Calculated properties

Within r2SCAN meta-GGA, monoclinic Nb2OF8 in No. 13 is found to have a ΔEf of -3.27 eV atom⁻¹.
tetragonal LaIr4Ge6 in No. 121 was studied in r2SCAN meta-GGA, where its shear modulus G equals 68 GPa and its modulus of elasticity equals 178 GPa.
Ti5AgSn3 in P63/mcm was studied in r2SCAN+rVV10, where its mass per unit volume equals 7.09 g/cm3, its ΔE vs. competing phases equals 18 meV/atom, its cohesive energy Ec equals 4.60 eV atom⁻¹ and its density of states at the Fermi energy equals 0.62 per eV per atom.
Within r2SCAN meta-GGA, orthorhombic Ca2NiPtP2 in No. 26 is found to have a mass per unit volume of 5.87 g/cm3, a ΔE vs. competing phases of 7 meV/atom and a cohesive energy Ec of 4.70 eV atom⁻¹.
Within r2SCAN meta-GGA, the (001) surface of Zr5BN4 in I4/m is found to have a ΔE_ads of undissociated NH3 at the r²SCAN level of -0.81 eV.
hexagonal iron monoarsenide in No. 194 was studied in r2SCAN meta-GGA, where its ΔEf equals -0.06 eV atom⁻¹. In experiments on FeAs (westerveldite, Pnma), the formation enthalpy is -43.51 kJ/mol (298.15 K).
cubic Laves phase LaRu2 was studied in GGA-PBEsol, where its atomic volume equals 18.3 A^3/atom. As measured, it has a volume of 19.49 Å³/atom (diffraction).
monoclinic strontium magnesium tungstate in No. 14 was studied in r2SCAN+rVV10, where its mass per unit volume equals 6.50 g/cm3, its ΔE vs. competing phases equals -58 meV/atom and its cohesive energy Ec equals 6.20 eV atom⁻¹.
The (101) surface of monoclinic Sr2Pd2In in No. 15 was studied in r2SCAN meta-GGA, where its E_vac − EF equals 3.09 eV.
The (311) surface of cubic Th2Ir6B in No. 225 was studied in r2SCAN meta-GGA, where its surface formation energy equals 2.21 J/m2.
Within derived from HSE06, and from the study of a defect (r2SCAN, against HSE06's band edges), the point defect H_i in zircon-type scandium(III) phosphate is found to have an E_form(H⁺) at the H donor level of 3.11 eV.
triclinic ordered Mg0.25Cd0.5Zn0.25Te0.9375Se0.0625 in No. 1 was studied in HSEsol, where its theoretical band gap equals 2.01 eV.
monoclinic Na3GdI2Br4 in No. 14 was studied in r2SCAN meta-GGA, where its shear modulus G equals 9 GPa and its modulus of elasticity equals 22 GPa.
NiAl15W8O48 in C2 was studied in HSE06 hybrid DFT (remark: the magnetic order is undecided), where its magnetic moment equals 0.01 μB per atom.
cubic Ca2Pt6B in No. 225 was studied in r2SCAN meta-GGA, where its theoretical band gap equals 0.00 eV.
orthorhombic potassium vanadium trioxide in No. 57 was studied in r2SCAN+rVV10, where its theoretical band gap equals 3.41 eV. In experiments on KVO3 (Pbcm), the band gap is 3.1 eV (powder, 295 K, diffuse reflectance).
hexagonal Ca3InN3 in No. 176 was studied in r2SCAN meta-GGA, where its shear modulus G equals 52 GPa and its modulus of elasticity equals 129 GPa.
The (10-1) surface of monoclinic Li2CuGa3 in No. 15 was studied in r2SCAN meta-GGA, where its DFT-r2SCAN H2O adsorption energy equals -0.72 eV, its DFT-r2SCAN NH3 adsorption energy equals -0.75 eV and its E_ads(H2O) − E_ads(NH3) (r2SCAN) equals 0.031 eV.
hexagonal PtIn in No. 194 was studied in r2SCAN meta-GGA, where its atomic volume equals 20.3 A^3/atom.
Within r2SCAN+rVV10, orthorhombic CsAgZrTe3 in No. 63 is found to have a ΔEf of -0.95 eV atom⁻¹.
Ta2V3Si in P63/mmc was studied in GGA-PBEsol, where its bulk modulus K equals 212 GPa.
Within r2SCAN+U, the point defect V_O⁰ in tetragonal CrSnSbO6 in No. 102 (oxygen-rich environment) is found to have a ΔEf of 4.43 eV.
Within r2SCANh, orthorhombic Sc15OsMo8O48 in No. 42 is found to have a theoretical band gap of 0.82 eV.
orthorhombic Cs2GeTe4 in No. 62 was studied in r2SCAN meta-GGA, where its shear modulus G equals 9 GPa and its modulus of elasticity equals 21 GPa.